Simulation summary

PBE+U run on CoVOF5 (P31) finished: max. atomic spin moment ms = 2.790 μB
HSE06@PBE run on HfSnO4 (P2/c), ε_biax = -3.6% in the (010) plane, all other strains zero finished: calculated Eg (direct) = 5.570 eV
PBE run on Hf3ZrO8 (I-42m), +2.4% biaxial strain in the (100) plane, other dimensions held (remark: doubtful) finished: directionally averaged hole effective mass (harmonic mean) = 1.637 m0, strain energy per atom = 12.40 meV per atom
MACE-MPA-0 (machine-learned potential) run on 4H-Ge (P63/mmc), +2.25% biaxial strain in the (10-10) plane, other dimensions held finished: strain energy per atom = 12.80 meV per atom, average of the two in-plane principal stresses (tension taken as positive) = 3.631 GPa
PBEsol run on W4GaSe8 (F-43m) (remark: doubtful) finished: density of states within about 0.4 eV of the Fermi energy = 0.383 states/eV per atom
optB88-vdW run on LiLaRu2O6 (Imm2) finished: magnetic moment = 0.23 μ_B/atom
PBE run on Mn2ZnTe3 (P-3m1), [0001] axis strained uniaxially by -1.5% finished: magnetic moment = 1.38 μ_B/atom
PBEsol run on ZrSi3O8 (P3m1), same cell size and shape as TiSi3O8 finished: mean nearest-neighbor separation = 1.609 Å, Zr-site bond length averaged over the 4 nearest neighbours = 1.877 Å
RPBE run on ZrWC (P3m1), -2.25% (11-20) biaxial strain finished: calculated E_gap = 0.00 eV
rev-vdW-DF2 run on NiPS3 (C2/m), -0.5% biaxial strain in the (001) plane (remark: doubtful) finished: conduction-band effective mass = 1.09 m0
GFN1-xTB (tight binding) run on BP (P63/mmc) finished: calculated Eg (direct) = 0.366 eV; vs observed: BP (F-43m): smallest direct gap 4.25 eV (film, photo- and electroreflectance)
MACE-MPA-0 (machine-learned potential) run on Ru3Co2 (P-3m1) finished: formation energy from the elements = 0.55 eV per atom